We ran r²SCAN on NiBeSi (space group Pnma) and found that its calculated electronic band gap is 0.00 eV. When KGe5P7 (space group Pmc21) is calculated with HSE, the calculated electronic band gap is 2.09 eV. When MgScAlO4 (space group R3m) is calculated with HSE, the calculated electronic band gap is 6.11 eV. When Y3GaO6 (space group Cmc21) (start: r²SCAN) is calculated with GW (G0W0 from r2SCAN), the calculated electronic band gap is 6.03 eV. Experimentally, it has a band gap of 5.49 eV (powder, UV-visible absorption).